Computed values

Fe2BaTe3 [#63] was studied in GGA-PBEsol (remark: doubtful), where its mean atomic volume equals 28.2 Å3/atom.
Within GGA-PBE, Cu2AsBr [#156] is found to have a DOS near EF (about ±0.2 eV) of 0.381 states/eV per atom and a ⟨vF⟩ of 4.789 10⁵ m/s.
Within GGA-PBE, MnP-type PtGe [Pnma] (-2% uniaxial strain along [010]) is found to have a distance from Pt to its farthest first-shell neighbor of 3.024 Å and an average strain perpendicular to the loading direction of 0.769 %.
Within HSEsol, an atomically thin sheet of SnHfSe4 (+0.5% biaxial strain in its plane) (remark: doubtful: the step to a band edge, which was taken from another method's bands, may not hold here) is found to have a computed electronic band gap of 0.00 eV.
Within rev-vdW-DF2, ordered W0.25Mo0.75Te2 [#25] (-2% uniaxial strain along [001]) is found to have a distance from Te to its farthest first-shell neighbor of 2.736 Å and an average strain perpendicular to the loading direction of 0.431 %.
Within GGA-PBE, Al5GaInAs7 [#8] (-1% uniaxial strain along [010]) is found to have a computed lowest direct band-gap energy E_dir of 1.022 eV.
Within GGA-PBE, Al3NiW [#107] is found to have an E_f of -0.17 eV per atom.
FeNi [#221] was studied in GGA-PBE, where its DOS near EF (about ±0.2 eV) equals 1.573 states/eV per atom, its spin polarisation in the vicinity of the Fermi level equals -80.68 % and its maximum site-projected spin moment equals 2.791 μ_B. Experiment gives FeNi (alloy, Fm-3m) an ordered moment of 2.6 μB (for Fe, neutron diffuse scattering).
MgSrS2 [#166] was studied in GGA-PBE, where its low-frequency dielectric constant equals 14.7.
ordered Ga0.875Al0.125Sb0.375As0.625 [#8] was studied in GGA-PBEsol, where its average Sb-site bond length (4 nearest neighbors) equals 2.604 Å.
Within rev-vdW-DF2, BN [F-43m] is found to have a mean atomic volume of 5.9 Å3/atom. When BN (F-43m) is measured, the volume is 5.91 Å³/atom (diffraction).
tetragonal dimolybdenum nitride (-1% uniaxial strain along [001]) was studied in DFT-LDA, where its average strain perpendicular to the loading direction equals 0.284 %.